Calculated properties

| formula | space group | system | functional | remark | result | expt. |
|---|---|---|---|---|---|---|
| MgSiPAs | I2_12_12_1, no. 24 | - | BEEF-vdW | - | mean atomic volume 22.6 Å3/atom | - |
| ordered Zr0.5Ti0.5B2 | Immm, no. 71 | - | LDA | - | mean atomic volume 9.1 Å3/atom | - |
| Co3Si | P6_3/mmc, no. 194 | (10-10) biaxial strain, ε = +2% | PET-MAD-S 1.6 (machine-learned potential) | - | lowest optical phonon frequency at Γ (imaginary shown as negative) 57.57 1/cm | - |
| AlGaSe5 | I-4, no. 82 | - | r2SCAN | - | low-frequency dielectric constant 23.9 | - |
| cadmium indium sulfide | I-42m, no. 121 | +3% shear deformation between [001] and [100] | HLE17 | - | calculated energy gap 2.08 eV | unstrained CdIn2S4 (thiospinel, Fd-3m): band gap = 2.3 eV (powder, UV-vis/NIR diffuse reflectance) |
| Ca2ThS4 | Cmmm, no. 65 | - | PBEsol | - | calculated smallest direct gap 2.437 eV | - |
| corundum-type vanadium sesquioxide | - | under uniaxial strain of +1.6% in the [0001] direction | PBEsol+DMFT | - | calculated energy gap 0.00 eV | unstrained V2O3 (C2/c): band gap = 0.6 eV (at an unstated temperature) |
| Tl2CdZnF6 | P4/mmm, no. 123 | P = 2 GPa | PBEsol | - | mean atomic volume 15.1 Å3/atom | - |
| YAgSe2 | P3m1, no. 156 | - | LDA | - | electron effective mass 0.18 mₑ | - |
| Pb3SnS3Se | R3m, no. 160 | - | r2SCAN | without LO-TO splitting | highest Γ-point phonon frequency 231 1/cm | - |
| Li2InGaSe4 | I-4, no. 82 | - | r2SCAN | without LO-TO splitting | highest Γ-point phonon frequency 351 1/cm | - |
| V4S5Te3 | P3m1 | - | BEEF-vdW | - | calculated energy gap 0.00 eV | - |
| GeSiCSn | Cc | at 10 GPa | HSE06 | without LO-TO splitting | highest Γ-point phonon frequency 838 1/cm | - |
| Cu4SnSiS6 | Cm | - | GW (G₀W₀@PBEsol) | - | calculated smallest direct gap 0.986 eV | Cu2Sn0.5Si0.5S3 (alloy, Cc): band gap = 1.4 eV |
| ZnGa2SeSTe2 | P1 | -3% biaxial strain in the (100) plane, other dimensions held | PBEsol | without LO-TO splitting | highest Γ-point phonon frequency 336 1/cm | - |
| MgTlInSnS4 | I222, no. 23 | - | HSE06 | - | heat of formation -0.67 eV atom⁻¹ | - |
| PtO2 | R-3m | - | LDA+U | - | mean atomic volume 11.2 Å3/atom | - |
| Hf2GaSb3 | P-4m2 | at 4.5 GPa | HISS | - | mean atomic volume 21.0 Å3/atom | - |
| CsMgH2F | P4/mmm | - | PBEsol | - | low-frequency dielectric constant 10.8 | - |
| Sn2S2SeTe | P3m1, no. 156 | under uniaxial strain of +1% in the [1-100] direction | r2SCAN+D3(BJ) | without LO-TO splitting | highest Γ-point phonon frequency 313 1/cm | - |
| ZrV3C4 | Pm-3m, no. 221 | - | PET-OMAD-S (machine-learned potential) | without LO-TO splitting | highest Γ-point phonon frequency 796 1/cm | - |
| GdAuZn2Ga | I-4m2, no. 119 | - | PBEsol | - | mean density of states in a window of roughly ±0.2 eV centred on EF 0.564 states/eV per atom; spin polarisation in the vicinity of the Fermi level -7.63 %; largest local spin magnetic moment μ_spin 7.047 μB | - |
| Ca2Rh3Li | R-3m, no. 166 | - | r2SCAN | - | ρ 6.157 g/cm3; mean distance to the closest neighbouring atom 2.804 Å; lattice constant a 5.322 Å; cell length c 13.05 Å; mean distance d_avg of the 6 nearest atoms from the Li site 2.664 Å | - |
| W3Mo3SnGe | R3, no. 146 | - | PBEsol | - | heat of formation 0.07 eV atom⁻¹ | - |